Compound	Space group	System	Method	Remark	Result	expt.
B3 beryllium sulphide	-	+2% biaxial strain in the (110) plane	PET-OMat-S (machine-learned potential)	-	mean lattice thermal conductivity at 300 K 117.7 W/(m K); mean lattice thermal conductivity at 300 K with a single isotope of each element 125.7 W/(m K)	-
monoclinic Na2TiCrS4	P2/m, monoclinic	on the lattice of Na2TiCrSe4	HSE06	-	theoretical band gap 1.25 eV	-
rhombohedral HgZn5S4Te2	R3, rhombohedral	+4.5% shear strain between [11-20] and [0001]	Stillinger-Weber (force field)	-	lowest optical phonon at the zone centre (negative if imaginary) 70.90 cm⁻¹	-
tetragonal AgCuZn2	I-4m2, tetragonal	-	BEEF-vdW	-	theoretical band gap 0.00 eV	-
NiSbO2	C2221	+3% uniaxial strain along [100], other dimensions held	PBEsol+DMFT	-	largest lasting moment of a d shell in the paramagnet 0.925 μB; largest instantaneous moment of a d shell 1.048 μB	-
NbOI2	C2/m	-	rVV10	doubtful	hole mass (harmonic mean over directions) 2.208 m_e	-
tetragonal Hf4PbGe	I422, tetragonal	-	r2SCAN	-	density of states within about 0.2 eV of the Fermi level 0.366 states/eV per atom	-
hexagonal PrAuPb	P63mc, hexagonal	-	PET-OMat-S (machine-learned potential)	-	formation energy -0.67 eV/atom	-
tetragonal Zr2NbIn	P4/mmm, tetragonal	-	vdW-DF-cx	-	volume 20.7 Å³/atom	-
rhombohedral InCuSe2	R-3m, rhombohedral	-	PBEsol	-	formation energy -0.22 eV/atom	InCuSe2 (I-42d): formation enthalpy = -200 kJ/mol
trigonal Sn2PtSe6	P-31m, trigonal	-	LDA	-	theoretical band gap 0.39 eV	-
orthorhombic Zn2VN3	Cmc21, orthorhombic	on the lattice of Zn2TaN3	HSE06	-	theoretical smallest direct gap 2.532 eV	Zn2VN3 (alloy, P63mc): band gap = 2.15 eV (film, optical transmittance edge)
monoclinic MgTeSe4	P2/c, monoclinic	-	PBEsol	-	elastic Debye temperature 166.3 K	-
tetragonal Rb5AgSOTe	P4mm, tetragonal	-	evGW0@r2SCAN	-	theoretical band gap 3.25 eV	-
orthorhombic Nb2AlSiGe	Imm2, orthorhombic	-	r2SCAN	-	density of states within about 0.2 eV of the Fermi level 0.436 states/eV per atom	-
rhombohedral ZnAl4P4S	R3m, rhombohedral	-	PBEsol	-	elastic Debye temperature 487.8 K	-
monoclinic NaAgF2	P21/m, monoclinic	+1% uniaxial strain along [100]	LDA	-	volume 12.5 Å³/atom	-
monoclinic Ag5H3F2	C2/m, monoclinic	-	HSE06	-	density of states within about 0.2 eV of the Fermi level 0.085 states/eV per atom	-
Sn2Ge4SiC	Fmm2	-	HSE03	-	density of states within about 0.2 eV of the Fermi level 0.015 states/eV per atom	-
monoclinic BaSrPtO3	C2/m, monoclinic	-	HSE06	doubtful	mean electron effective mass 0.34 m_e	-
orthorhombic Mg2TaN3	Cmc21, orthorhombic	-	PBEsol	-	lowest optical phonon at the zone centre (negative if imaginary) 131.8 cm⁻¹; mean lattice thermal conductivity at 300 K 29.12 W/(m K); mean lattice thermal conductivity at 300 K with a single isotope of each element 29.77 W/(m K)	-
cubic MgHf3C	Pm-3m, cubic	-	PET-MAD-S 1.6 (machine-learned potential)	-	longitudinal speed of sound in a polycrystal 4.780 km/s; transverse speed of sound in a polycrystal 2.876 km/s; elastic Debye temperature 358.0 K	-
Hf3WO8	Immm	-	SevenNet-l3i5 (machine-learned potential)	without LO-TO splitting	highest zone-center phonon frequency 722 cm-1	-
orthorhombic Zn3Se2Te	Imm2, orthorhombic	-	PET-MAD-S 1.6 (machine-learned potential)	without LO-TO splitting	highest zone-center phonon frequency 217 cm-1	-
GeSi4C5	I-4m2	-	r2SCAN	doubtful	mean electron effective mass 0.29 m_e	-
cubic Ca2SiGeO6	Fm-3m, cubic	-	rigid-ion Morse (force field)	-	lowest optical phonon at the zone centre (negative if imaginary) -54.69 cm⁻¹	-
K2SrOsO6	Fm-3m	-	PBEsol	-	bulk modulus 80 GPa	-
cubic ScRhPdCd	F-43m, cubic	-	RPA@r2SCAN	-	formation energy -0.73 eV/atom	-
Mg2Cu3In	Cmmm	-	PBEsol	without LO-TO splitting	highest zone-center phonon frequency 290 cm-1	-
monoclinic Zn2Ge2PAs3	C2, monoclinic	-	r2SCAN	-	volume 21.8 Å³/atom	-
tetragonal Sc3GaN4	I4/mmm, tetragonal	at 7.5 GPa	PET-OMat-S+D3(BJ) (machine-learned potential)	-	volume 10.5 Å³/atom	-
rhombohedral WMo6	R-3m, rhombohedral	-	PBEsol	-	bulk modulus 286 GPa	-